First-principles data

Formula	Symmetry	Case	Functional	Remark	Result	measured
Ga₂S₂Te	I4₁md, tetragonal	-	DD-PBE0	-	theoretical minimum direct band gap 3.232 eV	-
magnesium lead tin telluride (MgPbSnTe₃)	P3m1, trigonal	-3% [0001] uniaxial strain	HSE06	-	average lateral strain 1.005 %	-
Xe	Fm-3m	-	HSE06+D3	-	energy at which optical absorption first reaches 10 per micrometre 8.012 eV; reflectivity R(λ = 589 nm) 3.352 %; index of refraction n for 589 nm light 1.448; extinction coefficient κ (λ = 589 nm) 0.000; index of refraction n for 193 nm light 1.617; extinction coefficient κ (λ = 193 nm) 0.000	Xe (solid, Fm-3m): refractive index = 1.49 (at 488 nm, 60 K)
cesium calcium zinc sulfide (Cs₂CaZn₂S₄)	C2/m, monoclinic	-	r2SCAN	-	ρ_calc 3.903 g/cm3; average nearest-neighbor distance 2.642 angstrom; lattice parameter a 15.48 angstrom; lattice constant b 4.043 angstrom; lattice parameter c 8.093 angstrom; cell angle beta (conventional cell) 108.4 degrees	-
strontium zirconium niobium oxide (Sr₂ZrNbO₆)	C2/m, monoclinic	-	PBEsol	-	E_form -3.13 eV per atom	-
SnSSe	Pm, monoclinic	-	HSEsol	-	theoretical bandgap energy 1.37 eV	SnSSe (alloy, P-3m1): band gap = 1.59 eV (nanostructure, diffuse reflectance)
tantalum niobium telluride (TaNbTe₄)	R3m, rhombohedral	-	r2SCAN	doubtful: it includes the strain energy of another functional's geometry	E_form -0.45 eV per atom	-
Pt3NiZn	Cmcm	spins ferromagnetic	PBEsol	-	net magnetic moment μ 0.18 μ_B/atom	-